Calculated properties

When Sn3N4 (I-43d) is calculated with SevenNet-0+D3(BJ) (machine-learned potential), the cell volume per atom is 15.1 A^3/atom.
When Mg3Al3InSc2O12 (No. 8) ((001)-plane biaxial strain: +1.5%) is calculated with PET-OMat-S (machine-learned potential), the cell volume per atom is 11.4 A^3/atom.
When α-trilithium nitride ((10-10)-plane biaxial strain: -3%) is calculated with PBE0, the calculated bandgap is 2.79 eV. In experiments on unstrained Li3N (P6/mmm), the band gap is 2.2 eV (300 K).
We ran DFT-PBEsol on Ti2ZrHfO8 (No. 25) (under uniaxial strain of +2.4% in the [001] direction) and found that its softest optical mode frequency at q = 0 (negative if unstable) is -128.9 cm^-1.
When cassiterite (tin(IV) oxide) is calculated with GW (G0W0@PBE), the calculated bandgap is 2.40 eV. In experiments on it, the band gap is 3.62 eV (300 K).
When a two-dimensional (2D) nanosheet of Ta2NiS4 (same cell size and shape as LiTa2S4) is calculated with DFT-PBE, the E_vac − E_F is 5.66 eV.
When LiAgSb2F12 (No. 166) is calculated with PET-MAD-S 1.6+D3(BJ) (machine-learned potential), the formation enthalpy is -2.45 eV per atom.
We ran DFT (r2SCAN) on 1:2 ordered perovskite barium magnesium niobium oxide (under uniaxial strain of -1.2% in the [0001] direction) and found that its cell length a is 5.797 Å, its c is 7.010 Å, its crystal density is 6.235 g cm⁻³, its average nearest-neighbour interatomic distance is 2.159 Å, its minimum distance from Nb to its nearest neighbors is 1.923 Å and its largest Nb–ligand distance in the first coordination shell is 2.094 Å. Experimentally, unstrained Ba3MgNb2O9 (P-3m1) has a = 5.8, c = 7.09 Å (powder X-ray diffraction). Experimentally, unstrained Ba3MgNb2O9 (perovskite, P-3m1) has a density of 6.211 g/cm³ (theoretical density from lattice constants).
When BAl5P6 (No. 8) is calculated with rSCAN, the direction-averaged hole mass m_h (harmonic mean) is 0.419 mₑ.
We ran DFT (LDA) on lead scandium tantalum oxide (No. 123) and found that its elastic tensor component C33 is 338.3 GPa, its elastic tensor component C44 is 64.79 GPa, its ν (Hill average) is 0.293, its polycrystalline longitudinal sound velocity is 5.743 km s⁻¹, its transverse elastic wave velocity in the polycrystal is 3.106 km s⁻¹ and its Debye temperature Θ_D from the average sound velocity is 439.2 K.
When nickel monosilicide (No. 59) is calculated with WC, the electronic DOS in a window of about ±0.2 eV centered on the Fermi energy is 0.275 states/eV per atom and the Fermi velocity averaged over the Fermi surface is 5.895 10⁵ m/s.
We ran DFT-PBEsol on NiNaRbF4 (No. 107) and found that its largest atomic spin magnetic moment is 1.704 μ_B.
When Sn2KNF2 (No. 187) (under an applied pressure of 2 GPa) is calculated with DFT-PBEsol, the cell volume per atom is 16.6 A^3/atom.
When ZrHfGe2O8 (No. 21) is calculated with DFT-PBE, the softest optical mode frequency at q = 0 (negative if unstable) is 106.9 cm^-1.
When CdZnSSe (Pmm2) (+1.5% biaxial strain in the (100) plane) is calculated with Stillinger-Weber (force field) (remark: without LO-TO splitting), the ω_max(Γ) is 425 cm^-1.
We ran DFT-PBE on CuAu-ordered Ga2PAs (No. 115) and found that its cell volume per atom is 22.6 A^3/atom.